Mg-Sc-Au compound Mg2ScAu [F-43m, no. 216] by MACE-MPA-0 (machine-learned potential) -> lowest ω_opt(Γ) (< 0 if imaginary) 81.58 cm-1
ordered PbS0.6Te0.4 [I-4m2, no. 119] by r2SCAN (remark: doubtful) -> effective mass of electrons 1.81 mₑ
V5Ni [P2/m] by PBEsol (remark: doubtful: it relaxed to a cell whose proportions differ from the given one's by over 8%) -> Debye temperature from elastic constants 428.9 K
BaMg2N2 (barium magnesium nitride) [P-3m1, no. 164] by MS-B86bl -> cell volume per atom 16.0 Å3/atom
Ca-Y-Pt-Ga compound CaYPtGa [Amm2, no. 38] by r2SCAN+SOC -> cell volume per atom 23.5 Å3/atom
B2AsP [Pmc21] by PET-MAD-S 1.6 (machine-learned potential) -> average κ_L at 300 K 266.0 W/(m K), directionally averaged lattice thermal conductivity at 300 K without isotope scattering 277.2 W/(m K)
YCrF6 (yttrium chromium fluoride) [Fm-3m, no. 225] by r2SCAN (remark: without LO-TO splitting) -> maximum zone-center phonon frequency (no LO-TO splitting) 651 cm-1
LaY3C8 (lanthanum yttrium carbide) [Immm, no. 71] by MACE-MPA-0 (machine-learned potential) -> cell volume per atom 14.9 Å3/atom
WVZrSnS8 [P-1, no. 2] by SevenNet-l3i5 (machine-learned potential) -> cell volume per atom 21.7 Å3/atom
Hf4BN [Cmmm, no. 65] by PBEsol (remark: without LO-TO splitting) -> maximum zone-center phonon frequency (no LO-TO splitting) 625 cm-1
Ti-Au compound TiAu2 [I4/mmm, no. 139], +2.4% biaxial strain parallel to (100) by mBEEF -> theoretical band gap E_g 0.00 eV
Ir-Ni compound IrNi [Pm-3m, no. 221] by MACE-MPA-0 (machine-learned potential) (remark: without LO-TO splitting) -> maximum zone-center phonon frequency (no LO-TO splitting) 209 cm-1
BaIr2Si2 (barium iridium silicide) [I4/mmm, no. 139] by HSE06 -> density of states N(E) averaged over approximately E_F ± 0.2 eV 0.185 states/eV per atom
Cu4Sn2Se3STe2 [P1] by HSE06 -> theoretical smallest valence-to-conduction band gap at the same k-point 0.722 eV, orientationally averaged effective hole mass (harmonic average) 0.244 mₑ
Co-Pt compound CoPt8 [I4/mmm, no. 139], -0.75% biaxial strain parallel to (001) by r2SCAN -> density of states N(E) averaged over approximately E_F ± 0.2 eV 1.031 states/eV per atom, near-E_F spin polarization -16.65 %, highest spin magnetic moment among all atomic sites 2.340 Bohr magnetons, ΔE vs. the undeformed cell 1.437 meV/atom, half-trace of the in-plane stress tensor (compression negative) -2.179 GPa
Pt2Br5ClI2 [Cm, no. 8] by r2SCAN+D3(BJ) -> cell volume per atom 27.7 Å3/atom
Cs2SeI4 [I4/mmm], +2.4% biaxial strain in the (001) plane by optB88-vdW (remark: without LO-TO splitting) -> maximum zone-center phonon frequency (no LO-TO splitting) 138 cm-1
PtSSe [C2/m, no. 12], -1.2% biaxial strain parallel to (100) by optPBE-vdW -> lowest ω_opt(Γ) (< 0 if imaginary) 93.92 cm-1
NaLi2TlI4 (sodium lithium thallium iodide) [Cmmm, no. 65] by PET-MAD-S 1.6+D3(BJ) (machine-learned potential) (remark: doubtful: the cell and its end members may not have kept one structure) -> Na3TlI4–Li3TlI4 mixing energy (Cmmm endmembers as reference) 30.38 meV/atom
PdHgF6 (palladium mercury fluoride) [R-3, no. 148] by PBEsol -> arithmetic mean of the Voigt and Reuss shear moduli 11.38 GPa, VRH-averaged elastic modulus E 29.89 GPa, elastic stiffness coefficient c11 37.85 GPa, elastic stiffness coefficient c12 12.06 GPa, elastic stiffness coefficient c13 25.67 GPa
palladium, uniaxially strained by +2.4% along [110] by r2SCAN -> cell volume per atom 15.0 Å3/atom [measured: unstrained Pd (Fm-3m): volume 14.71 Å³/atom (diffraction)]
Sc-Ti-V-Pd compound Sc4TiVPd6 [C2/m, no. 12] by PBEsol+SOC -> density of states N(E) averaged over approximately E_F ± 0.4 eV 0.932 states/eV per atom, highest spin magnetic moment among all atomic sites 2.303 Bohr magnetons, largest absolute orbital contribution to an atom's magnetic moment 0.022 Bohr magnetons
CaReF6 (calcium rhenium fluoride) [R-3, no. 148], +2% biaxial strain parallel to (11-20) by HSE06 -> highest spin magnetic moment among all atomic sites 1.812 Bohr magnetons, ΔE vs. the undeformed cell 2.485 meV/atom, half-trace of the in-plane stress tensor (compression negative) 1.446 GPa
Hf-Rh-Zn-Al compound HfRh4Zn2Al [P4/mmm, no. 123] by r2SCAN -> cell volume per atom 14.1 Å3/atom